Computed values

With r2SCAN+U, we obtain for CrVO₃F [P1] a max. atomic moment of 2.39 μ_B, a μ0M of 0.76 T and a lowest energy among non-FM spin configurations, referenced to FM of 13 meV per magnetic atom.
With DFT-r2SCAN, we obtain for NaMnV₂Se₄ [R3̄m] a max. atomic moment of 4.33 μ_B, a μ0M of 0.00 T, a magnitude of the spin polarization at the Fermi level of 100 % and a lowest energy among non-FM spin configurations, referenced to FM of -56 meV per magnetic atom.
Calculations on Ni7O8 [Cmmm] with r2SCAN+U yield a max. atomic moment of 1.65 μ_B, a μ0M of 0.00 T and a lowest energy among non-FM spin configurations, referenced to FM of -57 meV per magnetic atom.
Calculations on BaMnN2 [Cmce] with DFT-r2SCAN yield a max. atomic moment of 1.93 μ_B, a μ0M of 0.00 T, a magnitude of the spin polarization at the Fermi level of 0.0 % and a lowest energy among non-FM spin configurations, referenced to FM of -128 meV per magnetic atom.
Calculations on Hf₂Mo₂I₅Cl₉ [P1] with r2SCAN+U yield a max. atomic moment of 2.15 μ_B, a μ0M of 0.00 T and a lowest energy among non-FM spin configurations, referenced to FM of -107.6 meV per magnetic atom.
Calculations on RaFe₂S₄ [I422] with DFT-r2SCAN yield a max. atomic moment of 3.31 μ_B, a μ0M of 0.00 T and a lowest energy among non-FM spin configurations, referenced to FM of -608.4 meV per magnetic atom.
With r2SCAN+U, we obtain for CrMoO₄ [Pc] a max. atomic moment of 2.45 μ_B, a μ0M of 0.74 T and a lowest energy among non-FM spin configurations, referenced to FM of 10 meV per magnetic atom.
Calculations on Ti₃Fe₃SiAs₂ [P6̄2m] with DFT-r2SCAN yield a max. atomic moment of 2.12 μ_B, a μ0M of 0.18 T, a magnitude of the spin polarization at the Fermi level of 5 % and a lowest energy among non-FM spin configurations, referenced to FM of -75 meV per magnetic atom.
With DFT-PBE, we obtain for U₂GeN₂ [P3̄m1] a max. atomic moment of 0.96 μ_B, a μ0M of 0.00 T, a magnitude of the spin polarization at the Fermi level of 0.0 % and a lowest energy among non-FM spin configurations, referenced to FM of -7 meV per magnetic atom.
Calculations on SrCo₂O₄ [Ama2] with r2SCAN+U yield a max. atomic moment of 2.72 μ_B, a μ0M of 0.00 T and a lowest energy among non-FM spin configurations, referenced to FM of -263 meV per magnetic atom.
Calculations on GdCu₂Si₂ [I4/mmm] with DFT-r2SCAN yield a max. atomic moment of 7.08 μ_B, a μ0M of 0.00 T, a magnitude of the spin polarization at the Fermi level of 0.0 % and a lowest energy among non-FM spin configurations, referenced to FM of -6 meV per magnetic atom. As measured, GdCu2Si2 (I4/mmm) has an ordered moment of 7.2 μB (for Gd, give or take 0.4, at 2 K).
With r2SCAN+rVV10, we obtain for ScIBr [P-1] a max. atomic moment of 0.61 μ_B, a μ0M of 0.00 T and a lowest energy among non-FM spin configurations, referenced to FM of -8 meV per magnetic atom.